With SevenNet-l3i5 (machine-learned potential), we obtain for Bi1 O4 V1 [I-4m2, #119] (5 GPa) a volume of 14.2 Å³ per atom. In the lab, Bi1 O4 V1 (Pbcn) at ambient pressure shows a volume of 13.46 Å³/atom (diffraction).